Computed values

Formula; Symmetry; System; Functional; Remark; Result; experimental value
titanium(IV) carbide; P6₃mc; -; DFT-PBEsol; -; "density 4.314 g/cm³; mean distance to the nearest neighbour 2.024 Å; lattice constant a 3.528 Å; lattice constant c 8.553 Å; mean distance from the Ti site to its 4 nearest neighbours 2.068 Å"; TiC (fcc, Fm-3m): density 4.94 g/cm³
PbSnSeTe; P4/mmm; -; DFT-r2SCAN; -; volume 31.1 Å³/atom; -
Ba2ZrTiSe6; P-3m1; at 3 GPa; DFT-PBEsol; -; "lattice constant a 6.884 Å; lattice constant c 5.998 Å; density 5.988 g/cm³; mean distance to the nearest neighbour 2.734 Å; shortest distance from Zr to its first shell of neighbours 2.630 Å; longest distance from Zr to its first shell of neighbours 2.630 Å"; -
ordered GeS₀.₅Se₀.₅; Pmc2₁; -; rev-vdW-DF2; -; energy relative to the Pmn21 order 0.249 meV/atom; -
ordered PdGe₀.₂₅Si₀.₇₅; Pm; -; DFT-PBE; -; volume 15.4 Å³/atom; -
Ba2RuSnO6; P4/mmm; +1% biaxial strain in the (001) plane; DFT (LDA); doubtful; net moment 0.02 μB/atom; -
BiAsSeTe₂; -; sheet; PBE0@PBE; -; electron affinity 4.07 eV; -
silver indium oxide; R3̄m; P = 20 GPa; WC; -; volume 11.8 Å³/atom; -
ordered Si₀.₅Ge₀.₂₅Sn₀.₂₅; P3m1; +2% (0001) biaxial strain, out-of-plane dimension fixed; r²SCANh; -; calculated band gap 0.00 eV; -
InGaY2N4; P-42m; +1.5% biaxial strain in the (100) plane; DFT-PBE; -; "lattice constant c 5.036 Å; density 5.369 g/cm³; mean distance to the nearest neighbour 2.118 Å; shortest distance from Y to its first shell of neighbours 2.251 Å; longest distance from Y to its first shell of neighbours 2.252 Å; strain normal to the (100) plane -2.177 %"; -
chromium molybdenum oxide (CrMoO₆); P4mm; -; DFT-r2SCAN; -; volume 13.7 Å³/atom; -
ordered Sn₀.₅Si₀.₅O₂; Cmmm; -1% uniaxial strain parallel to [001]; DFT-PBE; without LO-TO splitting; top optical phonon 804 cm-1; -
wolframite nickel tungsten oxide; -; ↑↓↑↓ spin stacking of (001) planes; DFT-r2SCAN; -; "lattice constant a 4.586 Å; lattice constant b 5.662 Å; lattice constant c 4.918 Å; density 7.971 g/cm³; mean distance to the nearest neighbour 1.883 Å"; NiWO4 (monoclinic wolframite, P2/c): a = 4.599, c = 4.907 Å (diffraction, on the paper's own axes)
hafnium(IV) oxide; Pca2₁; -; DFT-PBE; doubtful; mean distance to the nearest neighbour 2.067 Å; -
scandium gallium aluminum nitride (Sc₃GaAlN₅); Cm; -; PET-OMAD-S (machine-learned potential); -; "shear modulus (Hill average) 136.9 GPa; Young's modulus (Hill average) 338.1 GPa; Poisson's ratio (Hill average) 0.235; longitudinal speed of sound in a polycrystal 9.009 km/s; transverse speed of sound in a polycrystal 5.304 km/s; elastic Debye temperature 804.6 K"; -
chromium orthoniobate; Cmmm; -; DFT-PBE; -; lowest optical phonon at the zone centre (negative if imaginary) -100.3 cm⁻¹; -
ordered Mg₀.₅Zn₀.₅O; P3m1; (0001) plane strained biaxially by -1%; DFT (LDA); -; volume 11.5 Å³/atom; -
monoclinic ZrO2; P21/c; +1.5% biaxial strain in the (001) plane; DFT-PBE; doubtful; hole mass (harmonic mean over directions) 2.362 m_e; -
V₃WSeTe₇; Pm; -; PET-MAD-S 1.6 (machine-learned potential); doubtful: it includes the strain energy of another functional's geometry; energy of formation -0.34 eV/atom; -
ordered Sn₀.₂₅Ge₀.₇₅O₂; C2/m; -0.5% uniaxial strain parallel to [001]; DFT-PBEsol; -; mean electron mass 0.23 m_e; -
GeSb2Se4; R3m; -; LAK; doubtful: it includes the strain energy of another functional's geometry; energy of formation -0.12 eV/atom; -
In₃P₂As; Imm2; -; DFT-PBE; -; "shear modulus (Hill average) 29.00 GPa; Young's modulus (Hill average) 73.99 GPa; Poisson's ratio (Hill average) 0.276; Vickers hardness (empirical estimate) 4.379 GPa; longitudinal speed of sound in a polycrystal 4.393 km/s; transverse speed of sound in a polycrystal 2.445 km/s"; -
MoSTe; R3m; -; DFT (LDA); -; calculated smallest direct gap 1.513 eV; -
TaVO5; P21/m; +2.4% biaxial strain in the (001) plane; DFT-PBEsol; doubtful; energy relative to the unstrained cell 8.976 meV/atom; -